First-principles data

compound & symmetry & case & theory & remark & highest zone-center phonon frequency [cm-1] & experimental value \\
\hline
herzenbergite (SnS) & - & +1% strain applied along the [001] axis & DFT (PBEsol) & doubtful: it relaxed to a cell whose proportions differ from the given one's by over 8%; without LO-TO splitting & 276 & - \\
Ta2Co & I4/mcm & - & MACE-MPA-0 (machine-learned potential) & without LO-TO splitting & 237 & - \\
CaInVF6 & P312 & -0.75% uniaxial strain along [0001] & PET-OMat-S (machine-learned potential) & without LO-TO splitting & 473 & - \\
Cu$_4$Si (copper silicide) & I4/m & +2.25% strain applied along the [001] axis & HSE06 hybrid DFT & without LO-TO splitting & 268 & - \\
SnTi$_3$C$_2$Ge$_2$ & Pmm2 & - & r2SCAN meta-GGA & doubtful: it relaxed to a cell whose proportions differ from the given one's by over 8%; without LO-TO splitting & 612 & - \\
BaCaOS & P63mc & - & r²SCAN+D4 & without LO-TO splitting & 551 & - \\
YNi2GeSb & I4mm & - & HSE06 hybrid DFT & without LO-TO splitting & 262 & - \\
TiNb2Mo2N5 & P3m1 & - & DFT (PBEsol) & without LO-TO splitting & 612 & - \\
Pt-Co-Al compound Pt$_2$CoAl$_3$ & P4/mmm & +0.75% strain applied along the [110] axis & r2SCAN meta-GGA & without LO-TO splitting & 356 & - \\
Ge$_4$Si & R3m & - & DFT (PBEsol) & without LO-TO splitting & 390 & - \\
KAg$_3$ZrSe$_4$ (potassium silver zirconium selenide) & P$\bar{4}$3m & +1.6% strain applied along the [110] axis & r2SCAN meta-GGA & without LO-TO splitting & 283 & - \\
VS2 & P63mc & - & DFT-LDA & doubtful; without LO-TO splitting & 464 & VS2 (P-3m1): highest zone-centre phonon = 390 cm⁻¹ (powder, 5 K, far-infrared absorption in a CsI pellet) \\
KAlSe2O8 & C2/m & - & SevenNet-0 (machine-learned potential) & without LO-TO splitting & 920 & - \\
K$_2$AgNbO$_4$ (potassium silver niobium oxide) & I$\bar{4}$ & constrained to the K$_2$NaNbO$_4$ lattice & DFT (PBEsol) & without LO-TO splitting & 792 & - \\
2H-WSe$_2$ & P6$_3$/mmc & - & r²SCAN+rVV10 & without LO-TO splitting & 310 & highest zone-centre phonon = 310 cm⁻¹ (resonant Raman scattering) \\
AlO$_3$Ti & R$\bar{3}$ & - & r2SCAN meta-GGA & without LO-TO splitting & 735 & - \\
Zr-Nb-Al compound ZrNbAl$_4$ & F$\bar{4}$3m & biaxial ε$_∥$ = -0.5%, (001) plane & PET-OMat-S (machine-learned potential) & without LO-TO splitting & 511 & - \\
Y-Fe-In compound Y$_3$Fe$_2$In & P4/mmm & - & r2SCAN meta-GGA & doubtful: it relaxed to a cell whose proportions differ from the given one's by over 8%; without LO-TO splitting & 188 & - \\
Sn$_2$NbTe$_6$ (tin niobium telluride) & C2/m & - & rev-vdW-DF2 & without LO-TO splitting & 179 & - \\
Ag-Zn compound Ag$_2$Zn & Fmmm & - & r2SCAN meta-GGA & without LO-TO splitting & 168 & - \\
TiSe$_2$ (titanium selenide) & Pbcn & biaxial ε$_∥$ = -1.6%, (001) plane & GFN1-xTB (tight binding) & doubtful: it relaxed to a cell whose proportions differ from the given one's by over 8%; without LO-TO splitting & 265 & - \\
PdTe$_2$ (palladium telluride) & Pa$\bar{3}$ & - & PET-OMAD-S (machine-learned potential) & without LO-TO splitting & 170 & - \\
VMnGa & I4mm & - & DFT-LDA & without LO-TO splitting & 351 & - \\
SeO$_2$ & Aea2 & - & DFT-LDA & without LO-TO splitting & 721 & - \\
LiZnAs (lithium zinc arsenide) & P6$_3$/mmc & - & DFT (PBEsol) & without LO-TO splitting & 311 & - \\
TiPtSSe$_3$ & Pm & - & rVV10 & without LO-TO splitting & 396 & - \\
alpha-GaTe & - & +1.5% strain applied along the [010] axis & rVV10 & without LO-TO splitting & 260 & unstrained GaTe (monoclinic layered, C2/m): highest zone-centre phonon = 280 cm⁻¹ (300 K, Raman spectroscopy) \\
Ru-Al compound RuAl$_2$ & Fddd & biaxial ε$_∥$ = -0.5%, (100) plane & rev-vdW-DF2 & without LO-TO splitting & 461 & - \\
Ba$_2$Au$_4$ZnGaIn$_2$ & C222 & - & MACE-MPA-0 (machine-learned potential) & without LO-TO splitting & 135 & - \\
BaSi$_6$N$_8$O & Imm2 & biaxially strained by -3.6% in the (001) plane, cell otherwise fixed & r2SCAN meta-GGA & without LO-TO splitting & 1247 & - \\
In$_2$TaAsO$_8$ & Cmmm & - & DFT (PBEsol) & without LO-TO splitting & 810 & - \\
PbLaAuSeTe2 & Cmcm & - & r2SCAN meta-GGA & without LO-TO splitting & 150 & - \\